Computed values

Crystal, Symmetry, Method, Remark, Result, experiment
FePO4, Pbca, r2SCAN+U, -, volume per atom 16 Å³/atom, "volume = 15.67 Å³/atom (295 K, diffraction)"
CuCd3Os4O14, C2, r2SCAN+U, the magnetic order is undecided, maximum on-site magnetic moment 1.14 μ_B; Js 0.04 T; magnitude of the spin polarization at the Fermi level 49 %, -